DFT results

| formula | symmetry | observed | functional | volume [Å³/atom] |
|---|---|---|---|---|
| vacancy-ordered double perovskite cesium hexachlorostannate(IV) | - | volume = 30.77 Å³/atom (diffraction) | GGA-PBEsol | 30.8 |
| ordered In₀.₄Al₀.₆P₀.₆As₀.₄ | No. 160 | - | GGA-PBEsol | 23.3 |
| ordered Si₂.₅Ge₀.₅N₄ | No. 166 | - | GGA-PBE | 8.7 |
| Br2 Cl6 Ta1 Y1 | No. 1 | - | PET-OMat-S+D3(BJ) (machine-learned potential) | 29.4 |
| Mo1 Se1 Te1 | No. 6 | - | PBE+D3(BJ) | 22.3 |
| Mo1 W2 | No. 65 | - | EAM (force field) | 15.9 |
| Ag1 Co1 Fe2 | No. 47 | - | GGA-PBE | 13.3 |
| NiHI | P63/mmc | - | GGA-PBE | 18.1 |
| BaSnF4 | P4/nmm | - | PBE+D3(BJ) | 17.6 |
| Sn7GeSi4C4 | Cm | - | PET-OMat-S (machine-learned potential) | 19.0 |
| magnesium diboride (MgB₂) | No. 65 | MgB2 (P6/mmm): volume = 9.68 Å³/atom (diffraction) | GGA-PBE | 9.6 |
| cesium silver indium chloride double perovskite | - | volume = 28.68 Å³/atom (213 K, diffraction) | r²SCAN | 29.1 |